Computed values

α-GeTe [R3m]
functional: LDA
calculated bandgap energy: 0.39 eV
expt.: band gap 0.6 eV (distorted rock salt)

Na2Li2Se3S [P3m1]
functional: GW (G0W0@PBEsol)
calculated bandgap energy: 1.40 eV

monoclinic aluminum niobate (100) [C2/m], thickness t = 17.4 Å
functional: HSE06@PBE
calculated bandgap energy: 5.21 eV

monoclinic Mg2Zn [C2/c]
functional: PBEsol
calculated bandgap energy: 0.00 eV

orthorhombic ordered Sn0.25Ge0.25Si0.5O2 [Pmmm]
functional: HSE06@PBE
calculated bandgap energy: 4.05 eV

Cd2ZnS2Se [P3m1], (11-20) surface, 6.2 Å film
functional: AM05
calculated bandgap energy: 2.05 eV

RbInS2 [I-42d], (110) surface, 5.2 Å film
functional: HSE06@PBE
calculated bandgap energy: 3.66 eV

rhombohedral bismuth oxide (Bi2O3) [R-3c], (0001) surface plane, thickness t = 6.9 Å
functional: HSE06@PBE
calculated bandgap energy: 3.24 eV
expt.: bulk Bi2O3 (α, monoclinic, P21/c): band gap 2.85 eV

rhombohedral CaF2HfO2 (11-20) [R3m], thickness t = 3.7 Å
functional: HSE06@PBE
calculated bandgap energy: 6.20 eV

Al2PAs [P3m1]
functional: r²SCANh
calculated bandgap energy: 2.54 eV

monoclinic copper(II) fluoride [P21/c]
functional: r²SCAN+D3(BJ)
calculated bandgap energy: 0.00 eV

orthorhombic AuCuIn8 (010) [C222], thickness t = 17.9 Å
functional: PBEsol
calculated bandgap energy: 0.00 eV

rhombohedral SSeW [R3m]
functional: LDA
calculated bandgap energy: 0.77 eV
expt.: SSeW (R3m): optical gap 1.77 eV (film, 1 layer, 295 K, micro-photoluminescence peak)

rhombohedral ClHLi2 (11-20) [R-3m], thickness t = 11.6 Å
functional: HSE06@PBE
calculated bandgap energy: 4.64 eV

ScHf2ZrN [Cmcm]
functional: PBE
calculated bandgap energy: 0.00 eV

Y2Hf2O7 [C2/m]
functional: HSE03
calculated bandgap energy: 5.70 eV

GaAlN2 [P4/mmm], (110) surface, 6.2 Å film
functional: PBE0@PBE
calculated bandgap energy: 2.31 eV

tetragonal AsIn3P2 (100) [I-4m2], thickness t = 4.3 Å
functional: PBE
calculated bandgap energy: 1.63 eV

monoclinic ordered Sb2Se0.5Te2.5 [Cm]
functional: r²SCAN
remark: doubtful: the gap is so narrow that the bands may be crossed or inverted
calculated bandgap energy: 0.07 eV

rhombohedral gallium(II) sulfide (GaS) [R-3m], 2D slab, N = 2 layers
functional: HSE06@PBE
calculated bandgap energy: 2.84 eV
expt.: GaS (3-layer polytype, R-3m): band gap 2.55 eV (film, room-temperature photoluminescence)

SSe4Sn3Te, 2D slab
functional: PBE0@PBE
calculated bandgap energy: 1.37 eV

indium antimonide (InSb), (110) thin film, about 12 Å thick, with bismuth in place of the outermost antimony
functional: PBE+D3(BJ)
calculated bandgap energy: 0.60 eV

β-AlGaO3 (100), thickness t = 17.9 Å
functional: LDA
calculated bandgap energy: 3.00 eV
expt.: AlGaO3 (alloy, R-3c): band gap 6.45 eV (film, XPS energy-loss onset)

monoclinic ordered TiSi0.5Ge0.5 (110) [P2/m], thickness t = 4.5 Å
functional: r²SCAN
calculated bandgap energy: 0.00 eV

Se [C2]
functional: HSE03
calculated bandgap energy: 0.89 eV
expt.: Se (P3121): band gap 1.86 eV

InGa2AlO6 [R3]
functional: GW (G0W0@PBE)
calculated bandgap energy: 4.46 eV

bromargyrite (silver bromide), (001) surface plane, thickness t = 11.7 Å
functional: HSE06@PBE
calculated bandgap energy: 2.23 eV
expt.: bulk AgBr (Fm-3m): band gap 2.5 eV (powder, UV-vis diffuse reflectance)

α-cristobalite-like carbon dioxide
functional: PBE
calculated bandgap energy: 6.53 eV

low cristobalite (silica)
functional: PBE0
calculated bandgap energy: 8.18 eV
expt.: SiO2 (quartz, P3121): band gap 9.0 eV (approximate)

monoclinic Cd2Mg2OS5Zn2 [Cm]
functional: HSE06@PBE
calculated bandgap energy: 2.22 eV

In2SeS [P63mc]
functional: HSE06@PBE
calculated bandgap energy: 1.22 eV

tetragonal CuInNa2P2 (001) [P-4m2], thickness t = 14.2 Å
functional: HSE06
calculated bandgap energy: 0.80 eV